DFT results

Interstitial H in 3C-SiC (F-43m) was studied in the study of a defect in DD-RSH-CAM (with r²SCAN's lattice and size correction), where its defect acceptor level above the VBM (DD-RSH-CAM) equals 1.92 eV, its DD-RSH-CAM depth of the defect's deepest level from the nearer band edge equals 0.53 eV, its DD-RSH-CAM donor ionization energy of interstitial hydrogen (level below EC) equals 0.53 eV and its ΔE_form(H_i, q = +1, EF = E_VBM) from DD-RSH-CAM with a H2(g) reservoir equals 1.16 eV.

Within r²SCAN, Zr6MnBi2 (10-10) (P-62m) is found to have an E_ads(H) from r2SCAN of -1.244 eV.

Sc2Cu17 (R-3m) was studied in r²SCAN (remark: −1.92 eV on another face), where its E_ads(F) from r2SCAN equals -2.638 eV.

Ag2HgSiSe4 (I-42m) was studied in r²SCAN+rVV10, where its elongation of the equilibrium crystal shape equals 1, its Wulff shape flatness equals 1.12, its surface energy weighted by Wulff facet area fractions equals 0.372 J m-2, its ΔEf (5 nm particle) equals -0.208 eV atom⁻¹ and its equilibrium morphology sphericity equals 0.91.

HfGeO4 (100) (I41/amd) (atoms: as cut, against: GaAs) was studied in band alignment (HSE06, as a correction to r²SCAN), where its ΔEc relative to GaAs (HSE06) equals 0.92 eV, its Ev(GaAs) − Ev at the HSE06 level equals 4.02 eV and its HSE06 limiting barrier height for carriers from GaAs equals 0.92 eV.

Within r²SCAN, LiSi (I41/a) is found to have a shear modulus G of 41 GPa and a Young's modulus E of 98 GPa.

Within r²SCAN+rVV10, 4Hb-TaS2 is found to have an average volume per atom of 19.3 Å^3/atom. Experiment gives TaS2 (Fmm2) a volume of 35.06 Å³/atom (diffraction).

Tl2GeSe3 (10-1) (P-1) was studied in r²SCAN+rVV10, where its surface energy γ equals 0.21 J m-2.

Within the study of doping limits (r²SCAN, against HSE06's band edges), β-OsP4 (P-1) is found to have an n-type doping limit below the conduction band minimum of -0.22 eV and a p-type pinning level E_pin − E_VBM of -0.29 eV.

Within r²SCAN, VCrGeC (01-11) (P-3m1) (NM calculation) is found to have a surface energy γ of 1.83 J m-2.

The (10-11) surface of Ti2Ni3Si (P63/mmc) was studied in r²SCAN, where its surface energy γ equals 2.36 J m-2.

YCr(BO3)2 (R-3) (gap: HSE06, wavelength: 589, thickness: 500) was studied in r²SCAN+U, where its calculated Kane parameter Ep for the transition across the lowest direct bandgap equals 0.00 eV.